DFT results

Q: What does rMS-RPBEl give for MnTi2Se4 (space group C2/m) (spins parallel)?
A: The maximum local spin moment is 3.932 μB.

Task: estimate the r2SCAN result for rhombohedral lanthanum ferrite (space group R-3c, rhombohedral) (uniaxial [11-20] strain of +1%).
Answer: maximum local spin moment 3.923 μB and stress along the uniaxial loading direction (positive for tension) 2.513 GPa
As measured, unstrained LaFeO3 (orthorhombic perovskite, Pnma) has an ordered moment of 3.9 μB (for Fe).